| crystal | space group | case | method | remark | result | experiment |
|---|---|---|---|---|---|---|
| scandium trifluoride | R$\bar{3}$c | neutral native F interstitial (F$_\text{i}$), simulation box of 32 atoms | DFT-PBEsol | - | greatest distance moved by any host atom 0.974 Å | - |
| ordered GaP$_{0.625}$Sb$_{0.375}$ | R3 | neutral P vacancy defect (Vac$_\text{P}$) (site 2 of 3), relative to the pure elements, supercell of 32 atoms | DFT-PBEsol | - | formation energy 1.02 eV | - |
| NiAs-type magnesium telluride | - | Ge on the Te site (Ge$_\text{Te}$), 6.25% Ge doping | vdW-DF-cx | doubtful | calculated largest energy gap near the Fermi level 0.253 eV | undoped MgTe (zincblende, F-43m): band gap = 3.4 eV (direct, low temperature) |
| InPd$_2$Ti | P6$_3$/mmc | - | DFT (LDA) | - | DOS near E$_F$ (about ±0.2 eV) 0.419 states/eV per atom | - |
| tin monoarsenide | I4mm | (100) surface plane, 7.9 Å thick film | DFT-PBEsol | - | calculated bandgap 0.00 eV | - |
| Ni$_5$Ru$_4$V$_4$ | I4/m | (100) surface plane, 9.2 Å thick film | DFT-r2SCAN | - | E$_{vac}$ − E$_F$ 4.27 eV | - |
| CoTi$_2$ | I4/mcm | (100) surface plane, 5.8 Å thick film | DFT-HSE06 | doubtful: it includes the strain energy of another functional's geometry | surface energy 2.45 J/m^2 | - |
| I$_4$InLiO$_{12}$ | P$\bar{1}$ | two-dimensional crystal, layer number N = 1 | r²SCAN+D3(BJ) | - | calculated lowest direct bandgap 3.912 eV | bulk I4InLiO12 (P-1): band gap = 4.27 eV (optical diffuse reflectance) |
| Ir$_2$O$_9$PW$_2$ | P1 | two solute atoms near each other | optB88-vdW | - | DOS near E$_F$ (about ±0.4 eV) 0.274 states/eV per atom | - |
| C54-titanium disilicide | - | Be on the Si site (Be$_\text{Si}$), 1 out of 24 | PET-OMat-S (machine-learned potential) | - | substitution energy E$_{sub}$ 0.97 eV | - |
| Mg$_2$NbPd$_3$ | P4/mmm | (110) surface plane, 4.1 Å thick film | DFT-r2SCAN | - | DOS near E$_F$ (about ±0.2 eV) 0.772 states/eV per atom | - |
| cubic perovskite F$_3$MgTl | - | Cd on the Tl site (Cd$_\text{Tl}$), 1 out of 8 | r²SCAN+rVV10 | - | total magnetization of the cell 1 μ_B; highest spin moment of any atom 0.508 μ_B | - |